Crystal; Space group; System; Method; Remark; Theoretical electronic band gap [eV]; experiment
Ti5Te; Cmmm; (100) surface, 4.0 Å film; HSE03; -; 0.0; -
tetragonal hafnium tin oxide HfSnO4; #141; -; rSCAN; -; 3.2; -
BaCa3Se4; P4/mmm; -; HSEsol; -; 2.8; -
monoclinic lanthanum yttrium oxide LaYO4; #8; -; r²SCAN; -; 4.1; -
tetragonal NbRh5In4 intermetallic; #123; -; HISS; -; 0.0; -
tetragonal Nb2FeNiSn2 intermetallic; #122; -; evGW@r2SCAN; -; 0.3; -
tetragonal SrAg5In intermetallic; #119; (100) slab, 3.6 Å thick film; HSEsol; -; 0.0; -
Au2In intermetallic; -; (101) slab, ~9 Å thick; PBEsol; -; 0.0; -
orthorhombic manganese bismuth oxide MnBiO4; #65; -; HSE06; -; 0.0; -
tetragonal Pd3ZnIn2 intermetallic; #123; -; r2SCAN+SOC; -; 0.0; -
wolframite-type nickel molybdate; -; (001) slab, 7.3 Å thick film; HSE06; not the ground state; 2.6; bulk NiMoO4 (P2/c): band gap = 1.7 eV (polycrystal, 295 K, optical reflectance edge)
Sc3Te2Se2; C2/m; -; HSE06; -; 0.0; -
tetragonal Ba3Sn2 intermetallic; #96; -; HSE06; -; 0.8; -
hexagonal strontium palladium copper arsenide Sr2PdCuAs2; #187; -; PBEsol; -; 0.0; -
manganese palladium telluride MnPdTe4; -; (010) slab, approximately 8 Å in thickness, {11-20}-oriented in the parent hexagonal frame, iron in place of the outermost manganese; HSE12s; -; 0.0; -
LaAu2ZnAl; F222; -; HSE06; -; 0.0; -
anti-CdCl2-type diyttrium carbide; -; (10-11) slab, 15.2 Å thick film; WC; -; 0.0; bulk Y2C (R-3m): band gap = 0 eV (metallic, no gap)
monoclinic InAl5SbAs5; #6; -; PBEsol; -; 0.8; -
rhombohedral lanthanum yttrium oxide (LaYO3); #148; -; r2SCANh; -; 5.3; -
cubic calcium yttrium oxide CaY2O4; #227; -; r²SCAN; -; 4.8; -
monoclinic Sc5GeSe5; #12; -; HSE06; -; 0.0; -
monoclinic Ga3AlSeTe5; #8; (010) slab, 4.1 Å thick film; HSE06; -; 2.3; -
V2FePt3; Cmmm; (010) surface, 17.0 Å film; PBEsol; "not the ground state; doubtful"; 0.0; -
orthorhombic mercury zinc telluride HgZnTe2; #33; (100) slab, 11.5 Å thick film; HSE06; -; 1.6; -